DFT results

Crystal & Symmetry & System & Functional & Remark & Atomic volume [Å³/atom] & expt. \\
\hline
ZrTl2Ga & I4/mmm & - & DFT (r2SCAN) & - & 21.9 & - \\
orthorhombic Ge1 La1 Pt1 Si1 & Cmcm, #63 & - & PET-OMat-S (machine-learned potential) & - & 20.5 & - \\
rhombohedral Al2 Mn1 O6 Ti1 & R3, #146 & ε_biax = -1% in the (0001) plane & DFT (r2SCAN) & not the ground state & 9.4 & - \\
tetragonal iron digermanide & P42/mnm, #136 & - & DFT (PBEsol) & - & 16.2 & - \\
URuSn5 & P4/mmm & - & DFT (r2SCAN) & - & 23.4 & - \\
orthorhombic silicon mononitride & Pnnm, #58 & P = 8 GPa & MACE-MPA-0 (machine-learned potential) & doubtful: it relaxed to a cell whose proportions differ from the given one's by over 8% & 11.3 & - \\
ZnTe & P-3m1 & - & DFT-LDA & - & 25.2 & ZnTe (F-43m): volume = 28.08 Å³/atom (diffraction) \\
monoclinic Cl1 In1 Sc2 Se4 & C2/m, #12 & - & DFT (PBEsol) & - & 21.4 & - \\
monoclinic Cu2 Ge1 Hg1 Se2 Te2 & C2, #5 & - & DFT (r2SCAN) & - & 25.9 & - \\
orthorhombic lithium permanganate & Cmcm, #63 & - & hybrid DFT (HSE06) & - & 12.5 & volume = 12.27 Å³/atom (diffraction) \\
trigonal Al2 C2 Ta1 Ti3 & P3m1, #156 & ε_biax = +0.75% in the (10-10) plane & PET-OMAD-S (machine-learned potential) & - & 13.9 & - \\
layered hexagonal MgMoN2 & - & - & DFT (PBEsol) & - & 9.5 & volume = 9.68 Å³/atom (298 K, diffraction) \\
monoclinic Pt1 S6 Ti2 & C2/m, #12 & P = 6 GPa & MACE-MPA-0+D3(BJ) (machine-learned potential) & - & 17.0 & - \\
Pt2CoNiAl6 & Pm & - & DFT (PBEsol) & - & 14.7 & - \\
tetragonal Pt5 Sn2 & P4/mmm, #123 & - & DFT (r2SCAN) & - & 17.6 & - \\
Rh3Cu7 & Cm & - & DFT (PBEsol) & - & 12.1 & - \\
NiAg5In4 & C2/m & - & hybrid DFT (HSE06) & - & 20.9 & - \\
Zr3Cu4SiGe & P-6 & - & DFT (PBEsol) & - & 15.3 & - \\
orthorhombic BST 50/50 & Imm2, #44 & - & MACE-MPA-0 (machine-learned potential) & - & 12.9 & - \\
orthorhombic C4 Ge1 Si3 & Amm2, #38 & P = 3 GPa & DFT-LDA & - & 10.9 & - \\
SnSi4Ge4C & Cm & +2.25% biaxial strain in the (100) plane & PET-OMat-S (machine-learned potential) & - & 21.1 & - \\
orthorhombic In1 Pd2 Sr1 & Pmmn, #59 & - & DFT (PBEsol) & - & 23.2 & - \\
cubic Co7 Ti1 & Fm-3m, #225 & ε_biax = -1.5% in the (001) plane & DFT-LDA & - & 10.2 & - \\
monoclinic Fe3 Pd4 & C2/m, #12 & - & DFT (r2SCAN) & - & 13.9 & - \\